{"compound": "triclinic Bi₃O₇V", "space_group": "P-1, #2", "method": "r²SCAN", "depth of the hole polaron level [eV]": 1.20, "EST (hole) [eV]": 0.53}
{"compound": "Sc2GeO5", "space_group": "P-1", "system": "ion: Cu, by: interstitial, directions: 1", "method": "a search for hops corrected in HSE06 (with a learned potential, which alone relaxed some or all structures)", "copper interstitial migration energy along the most favorable pathway (HSE06) [eV]": 0.87}
{"compound": "monoclinic AlH₃Mo₃N₈OSi₂", "space_group": "Cm, #8", "method": "r2SCAN+D4", "bulk elastic modulus [GPa]": 114}
{"compound": "orthorhombic Cu₂RbSe₂TaTe₂", "space_group": "Ama2, #40", "method": "the study of doping limits (r2SCAN+rVV10, against HSE06's band edges)", "p-type doping limit above the VBM [eV]": -0.26, "CBM energy minus n-type Fermi-level pinning energy [eV]": 0.52, "max(n-type doping limit below CBM, p-type doping limit above VBM) [eV]": 0.52}
{"compound": "rhombohedral GaO₆Sc₃", "space_group": "R-3, #148", "method": "r²SCAN", "shear modulus μ [GPa]": 85.7, "Young's modulus [GPa]": 223}
{"compound": "tetragonal CsSbSr", "space_group": "P4/nmm, #129", "method": "r2SCAN+rVV10", "E_form [eV per atom]": -1.00}
{"compound": "tetragonal Al₄Mo₃₁Rh₅", "space_group": "P4/mmm, #123", "method": "r²SCAN", "shear modulus μ [GPa]": 114, "Young's modulus [GPa]": 298}
{"compound": "rhombohedral GaIn₂O₆Sc", "space_group": "R3, #146", "system": "(01-15) surface plane", "method": "r²SCAN", "surface energy per unit area [J/m^2]": 1.54}
{"compound": "La16Ni7VO24F16", "space_group": "P-1", "system": "gap: own, wavelength: 589, thickness: 500", "method": "r2SCAN+U with independent particles and r2SCAN+U's gap", "difference in optical absorption threshold between polarizations [eV]": 0.35, "α at λ = 589 nm [per μm]": 0.03, "photovoltaic efficiency limit for an absorber thickness of 500 nm [%]": 3.4, "IPA optical dielectric constant": 4.07}
{"compound": "tetragonal Cu₄Sn₄Ti₃", "space_group": "P-42m, #111", "method": "r²SCAN", "atomic volume [Å³/atom]": 19.4}
{"compound": "PrFe4As12", "space_group": "Im-3", "method": "r²SCAN", "remark": "4f moments left out; the magnetic order is undecided", "total magnetic moment per atom [μ_B/atom]": 0.06, "lab value": "saturation moment per atom 0.1353 μB (filled skutterudite, LaFe4P12 type, single crystal, 2 K, SQUID magnetometry)"}
{"compound": "trigonal Al₆Bi₂C₁₂Hf₅NaZr₄", "space_group": "P-3m1, #164", "method": "r²SCAN", "mean specific surface energy of the Wulff polyhedron [J/m^2]": 0.64, "largest {hkl} Wulff area fraction [%]": 77, "ECS flatness": 6.46, "elongation of the Wulff shape": 1, "formation energy E_f of 5 nm NPs [eV per atom]": -0.579}
{"compound": "Sr3SnF2", "space_group": "Cmcm", "method": "r2SCAN+rVV10", "bulk elastic modulus [GPa]": 37}
{"compound": "V2W", "space_group": "P-3m1", "method": "r²SCAN", "remark": "the magnetic order is undecided", "total magnetic moment per atom [μ_B/atom]": 0.13}
{"compound": "Ge", "space_group": "R-3m", "method": "r2SCAN+rVV10", "volumetric mass density [g/cm³]": 5.34, "decomposition energy (negative if stable) [meV atom⁻¹]": 44, "cohesive energy [eV per atom]": 4.02, "N(EF) [per eV per atom]": 0.06, "lab value": "Ge (Fd-3m): cohesive energy 377 kJ/mol (atomisation enthalpy); Ge (diamond, Fd-3m): density 5.32 g/cm³ (298 K)"}
{"compound": "orthorhombic LaNaO₇Ta₂", "space_group": "Imma, #74", "method": "GGA-PBEsol", "bulk elastic modulus [GPa]": 155}
{"compound": "CrNbO", "space_group": "P4/nmm", "method": "r²SCAN", "atomic volume [Å³/atom]": 11.8}
{"compound": "monoclinic OsP₄Ru₃", "space_group": "Pm, #6", "method": "r²SCAN", "largest local moment [μ_B]": 0.26, "Js [T]": 0.02, "Fermi-level spin polarization magnitude [%]": 34, "energy of the lowest non-ferromagnetic order relative to the ferromagnetic state [meV per magnetic atom]": -8}
{"compound": "triclinic F₃₆MgPt₆Sr₄Zn", "space_group": "P-1, #2", "method": "r2SCAN0", "theoretical band gap [eV]": 5.76}
{"compound": "monoclinic Cl₂Co₃O₁₀Si₄", "space_group": "C2/m, #12", "method": "r2SCAN+U+rVV10", "layer exfoliation energy [meV Å⁻²]": 17.1}
{"compound": "Pb2GeO4", "space_group": "P42/mbc", "method": "a learned potential, on a structure that the potential relaxed and DFT didn't", "volume of the MLFF-optimized structure without DFT optimization [Å³/atom]": 15.08, "MLIP formation energy (MLIP-relaxed structure, no DFT relaxation) [eV per atom]": -1.500, "MLIP energy above competing phases (MLIP-relaxed structure, no DFT relaxation) [meV atom⁻¹]": 31}
{"compound": "orthorhombic Hg₄S₃Te", "space_group": "Pmn2₁, #31", "method": "r2SCAN+rVV10", "total magnetic moment per atom [μ_B/atom]": 0.00}
{"compound": "hexagonal AsBaPd", "space_group": "P6₃/mmc, #194", "system": "(10-13) surface plane", "method": "r²SCAN", "surface energy per unit area [J/m^2]": 0.79}
{"compound": "rhombohedral iron monoaluminide", "space_group": "R-3m, #166", "method": "r²SCAN", "remark": "the magnetic order is undecided", "largest local moment [μ_B]": 2.65, "Js [T]": 1.02, "Fermi-level spin polarization magnitude [%]": 72, "energy of the lowest non-ferromagnetic order relative to the ferromagnetic state [meV per magnetic atom]": 3, "lab value": "FeAl (Pm-3m): ordered moment 0 μB (for Fe)"}
{"compound": "tetragonal BaGeSc", "space_group": "P4/nmm, #129", "method": "r²SCAN", "volumetric mass density [g/cm³]": 4.75, "decomposition energy (negative if stable) [meV atom⁻¹]": 40, "cohesive energy [eV per atom]": 4.02, "N(EF) [per eV per atom]": 0.40}
{"compound": "triclinic MoNbO₄", "space_group": "P-1, #2", "method": "r²SCAN", "atomic volume [Å³/atom]": 11.4}
{"compound": "monoclinic AlSe₄V₂", "space_group": "P2₁/m, #11", "method": "r2SCAN+rVV10", "total magnetic moment per atom [μ_B/atom]": 0.00}
{"compound": "orthorhombic O₆PtSr₄", "space_group": "Cmce, #64", "method": "HSE", "theoretical band gap [eV]": 4.02}
{"compound": "rhombohedral BaF₃₀K₆Th₆", "space_group": "R-3, #148", "system": "(21-31) surface plane", "method": "r²SCAN", "surface energy per unit area [J/m^2]": 0.64}
{"compound": "monoclinic IrLiO₃", "space_group": "C2/m, #12", "method": "r²SCAN", "E_form [eV per atom]": -1.23}
{"compound": "monoclinic N₇Sc₅Ti₄", "space_group": "C2/m, #12", "system": "O in dilute solid solution", "method": "r²SCAN", "heat of solution of oxygen on the nitrogen sublattice [eV]": -6.72, "N-site substitutional solution enthalpy of O at solute saturation [eV]": 0.29, "volume change per O atom substituting for N [Å³]": -1.3}
{"compound": "orthorhombic Al₆Co", "space_group": "Cmcm, #63", "system": "(100) surface plane, non-spin-polarized", "method": "r²SCAN", "surface energy per unit area [J/m^2]": 1.08}